DFT results

r2SCAN meta-GGA run on LaSF (P63/mmc) finished: volume = 20 Å³ per atom; vs experiment: LaSF (P4/nmm): volume 18.96 Å³/atom (diffraction)
DFT (PBEsol) run on hexagonal BaCaOS (P6_3mc, No. 186) finished: lowest optical phonon at the zone centre (negative if imaginary) = 48.56 cm⁻¹, mean electronic relative permittivity = 4.059, long-wavelength refractive index (mean over directions) = 2.015, birefringence (extraordinary less ordinary index) = -0.012
r2SCAN meta-GGA run on monoclinic SrCa3Ge4 (Cm, No. 8), -2% uniaxial strain along [100] finished: longest distance from Ge to its first shell of neighbours = 2.618 Å, mean transverse strain = 0.428 %
PET-OMAD-S (machine-learned potential) run on tetragonal GaAl3As4 (I-42m, No. 121) finished: shear modulus (Hill average) = 36.68 GPa, Young's modulus (Hill average) = 92.92 GPa, elastic constant C11 = 98.81 GPa, elastic constant C12 = 49.98 GPa, elastic constant C13 = 50.25 GPa, elastic constant C33 = 98.92 GPa
DFT (PBEsol) run on LiScRhP (F-43m) finished: static dielectric constant = 27
DFT-LDA run on orthorhombic BaCaCdSb2 (Cmc2_1, No. 36) (remark: doubtful: it includes the strain energy of another functional's geometry) finished: formation energy = -0.9 eV per atom
HSE12 run on monoclinic Rb2LiAgThO4 (Cm, No. 8) finished: electron effective mass = 0.66 electron masses
r2SCAN meta-GGA run on La2Zn3NiAl2 (P3m1) finished: formation energy = -0.4 eV per atom
HSE06 hybrid DFT run on tetragonal LaMoN2 (P4/mmm, No. 123) finished: calculated band gap = 0.0 eV
r2SCAN meta-GGA run on tetragonal Zr3RhNi2 (P4/mmm, No. 123) finished: calculated band gap = 0.0 eV
HSE06 hybrid DFT run on orthorhombic KVBr5Cl (Imm2, No. 44) (remark: doubtful: the cell and its end members may not have kept one structure) finished: energy of mixing from KVCl6 and KVBr6 in the F-43m structure = 0.833 meV/atom
HSE06 hybrid DFT run on monoclinic Ta4CP (C2/m, No. 12) finished: density of states within about 0.2 eV of the Fermi level = 0.329 states/eV per atom
PBEsol+D3(BJ) run on monoclinic KLi5F6 (C2/m, No. 12) finished: highest zone-centre vibration of the computed cell = 606.1 cm⁻¹
HSE06 hybrid DFT run on tetragonal Y2CoPtB (P4/mmm, No. 123) finished: bulk modulus = 111 GPa
HSE06 hybrid DFT run on tetragonal Mg2CdZnO4 (P-42m, No. 111) finished: calculated smallest direct gap = 3.008 eV
r2SCAN+SOC run on tetragonal Zr2InMg (P4/mmm, No. 123) finished: calculated band gap = 0.0 eV